Formula  Space group  Case  measured  Theory  Calculated electronic band gap [eV]
Pd₂CuGe  Fm-3m  -  -  hybrid DFT (HSE06)  0.00
CaInZnSi2  I-4m2  -  -  hybrid DFT (HSE06)  0.00
tetragonal InTe  I4/mcm  -2.4% biaxial strain in the (100) plane  unstrained InTe (I4/mcm): band gap = 0.22 eV (polycrystal, optical absorption)  hybrid DFT (HSE06)  0.21
C₃₈H₅₂N₂S₂  P-1  -  -  rev-vdW-DF2  1.88
Cs2CdZnF6  P4/mmm  P4/mmm order with 33% unlike pairs  -  RS-DDH  7.35
PbSi₅Ge₆  P3m1  under an applied pressure of 1 GPa  -  HISS+SOC  0.00
V₆AgSe₈  R-3  -  -  hybrid DFT (HSE06)  0.00
Ba2ZrGeO6  P4/mmm  -  -  GW (G0W0 from HSE06)  5.41
Ti₃PtS₈  P-3m1  using the Hf₃PtS₈ cell parameters  -  rev-vdW-DF2  0.18
Mg₂RuCu  P4/mmm  ε_biax = +1% in the (110) plane  -  HISS  0.00
Zr₂HgAl  Amm2  -  -  DFT-PBEsol  0.00
L10 CoPt  P4/mmm  -0.75% biaxial strain in the (001) plane  unstrained CoPt (phase not stated): band gap = 0 eV (metallic, no gap)  PBEsol+SOC  0.00
K₂TeBr₄I₂  C2/m  ε_biax = -1% in the (010) plane  -  DFT (r2SCAN)  1.97
L12 Pd₃Sn  Pm-3m  ε_biax = +3% in the (111) plane  -  hybrid DFT (HSE06)  0.00
K2ThCu2S4  C2/m  -  band gap = 2.17 eV (optical measurement)  r2SCANh  2.04
TaW₂  Fd-3m  -  -  rev-vdW-DF2+SOC  0.00
Ru₉Mo  P-6m2  -  -  DFT-PBEsol  0.00
Y₃TaO₇  Cmcm  sheared by +2.25% between the [001] and [100] axes  -  GW (G0W0 from r2SCAN)  5.51
NaCu₂VS₄  P-42m  -  -  r2SCANh  1.80
Ti2ZrSe5Te  P3m1  +3% biaxial strain in the (0001) plane  -  hybrid DFT (HSE06)  0.00
β-CsSnBr₃  -  ε_biax = -1.5% in the (001) plane  -  hybrid DFT (HSE06)  1.05
CrAg5  Cmmm  spins parallel  -  DFT (r2SCAN)  0.00
NiAl₂  Fm-3m  -  -  HSEsol  0.00
YC₂  C2/m  -  YC2 (CaC2 type (C11a), body-centred tetragonal, I4/mmm): band gap = 0 eV (a metal, no gap)  hybrid DFT (HSE06)  0.00